DFT results

Experimentally, Li (Fm-3m) has a volume of 21.35 Å³/atom (diffraction). MEAM (force field) gives Li (Fm-3m, No. 225) a volume of 21.3 Å³ per atom.

PBEsol gives Li9NP2 (R-3m, No. 166) (-3% biaxial strain in the (10-10) plane) a volume of 15.4 Å³ per atom.

PBEsol gives PbTiS3 (Pm-3m) a volume of 20.8 Å³ per atom.

PBEsol gives B2CoFe (P2_1/m, No. 11) (-1.2% biaxial strain in the (010) plane) a volume of 7.6 Å³ per atom.

PBE gives Au2InNiSn (P3m1, No. 156) a volume of 20.6 Å³ per atom.

GFN1-xTB (tight binding) predicts that Mo3S6Se2W (Pm, No. 6) (+1% uniaxial strain along [010]) (remark: doubtful: it relaxed to a cell whose proportions differ from the given one's by over 8%) has a volume of 18.1 Å³ per atom.

In the lab, unstrained BRh3Y (Pm-3m) shows a volume of 14.44 Å³/atom (diffraction). r2SCAN predicts that perovskite-type BRh3Y (Pm-3m, No. 221) (+1.5% biaxial strain in the (110) plane) has a volume of 14.8 Å³ per atom.

In experiments on WO3 (P21/c), the volume is 13.22 Å³/atom (diffraction). PBE predicts that WO3 (P-421m) has a volume of 14.3 Å³ per atom.

When unstrained O2Sn (P42/mnm) is measured, the volume is 11.91 Å³/atom (diffraction). rigid-ion Morse (force field) predicts that rutile O2Sn (P4_2/mnm, No. 136) (+0.75% uniaxial strain along [001]) has a volume of 12.0 Å³ per atom.

Experimentally, CaSi2 (P-3m1) has a volume of 22.25 Å³/atom (diffraction). MACE-MPA-0 (machine-learned potential) predicts that EuGe2-type CaSi2 has a volume of 21.2 Å³ per atom.

PBE predicts that FeNiPdPt (Pmmm, No. 47) (-1% uniaxial strain along [001]) has a volume of 13.7 Å³ per atom.

In experiments on Pd (Fm-3m), the volume is 14.71 Å³/atom (diffraction). EAM (force field) gives Pd (Fm-3m, No. 225) a volume of 14.7 Å³ per atom.

MACE-MPA-0 (machine-learned potential) predicts that C3Ge2Sn (P3m1, No. 156) has a volume of 14.0 Å³ per atom.

PET-MAD-S 1.6 (machine-learned potential) gives In2S2Se (Cc) (-4.5% biaxial strain in the (001) plane) a volume of 22.2 Å³ per atom.

GFN1-xTB (tight binding) gives Al5P2As3 (R3m) a volume of 21.5 Å³ per atom.

PBEsol predicts that BaPbPdO3 (Imm2) (at 2.5 GPa) has a volume of 16.0 Å³ per atom.